How well do first-principles methods describe AsO2 (Pnma)?

Volume
- calculated, HSE06+D3: 13.39 Å³/atom
- calculated, r2SCAN+rVV10: 13.39 Å³/atom
- calculated, r2SCANh: 13.87 Å³/atom
- calculated, HSE: 14.66 Å³/atom
- calculated, rev-vdW-DF2: 13.71 Å³/atom
- calculated, r2SCAN+D4: 13.52 Å³/atom
- calculated, r²SCAN: 13.95 Å³/atom
- calculated, r2SCAN+D3(BJ): 13.48 Å³/atom
- calculated, SevenNet-0+D3(BJ) (machine-learned potential): 13.85 Å³/atom
- measured: 13.63 Å³/atom (diffraction)